{"compound": "Ge5Sn7", "space_group": "Pmm2", "system": "As substituting for Ge (site 4 of 5), 20% As", "method": "PBEsol", "density of states within about 0.4 eV of the Fermi level [states/eV per atom]": 0.178}
{"compound": "cobalt pentlandite (Co9S8)", "system": "Ga_Co defect (6-fold site), substitution level 1/18", "method": "LDA", "density of states within about 0.4 eV of the Fermi level [states/eV per atom]": 0.552}
{"compound": "orthorhombic Pt2Pd3NiSi3", "space_group": "Amm2", "method": "WC", "density of states within about 0.4 eV of the Fermi level [states/eV per atom]": 0.220}
{"compound": "hexagonal AgMo2KC2", "space_group": "P-6m2", "system": "In_Ag defect, substitution level 1/4", "method": "RPBE", "remark": "doubtful", "density of states within about 0.4 eV of the Fermi level [states/eV per atom]": 0.637}
{"compound": "tetragonal MnLiAs", "space_group": "P4/nmm", "method": "r²SCAN", "density of states within about 0.4 eV of the Fermi level [states/eV per atom]": 0.031, "largest spin moment on one atom [μB]": 3.788, "observed": "ordered moment = 3.72 μB (tetragonal, antiferromagnetic, for Mn, 1.6 K, neutron powder diffraction)"}
{"compound": "trigonal MoTiS2Te2", "space_group": "P3m1", "system": "neutral Ti_Mo defect, 24-atom supercell", "method": "LDA", "density of states within about 0.4 eV of the Fermi level [states/eV per atom]": 0.662}
{"compound": "orthorhombic MoWC", "space_group": "P21212", "system": "P_C defect (next to 2 Mo and 4 W), 25% P doping", "method": "r²SCAN", "remark": "doubtful: the average over energy may be far from the value at the Fermi level itself, and can even change the other way", "density of states within about 0.4 eV of the Fermi level [states/eV per atom]": 0.534}
{"compound": "hexagonal VNbN2", "space_group": "P-6m2", "method": "WC", "density of states within about 0.4 eV of the Fermi level [states/eV per atom]": 0.225}